First-principles data

Task: estimate the SevenNet-l3i5+D3(BJ) (machine-learned potential) result for Bi2TeI (R-3m, rhombohedral) (under biaxial strain of -0.8% in the (0001) plane).
Answer: V/N 36.4 Å³/atom

As measured, unstrained TiCu2Al (Fm-3m) has a volume of 13.66 Å³/atom (diffraction).
Q: What does PET-OMat-S (machine-learned potential) give for TiCu2Al (P63/mmc) (-1.5% biaxial strain in the (0001) plane)?
A: The V/N is 13.8 Å³/atom.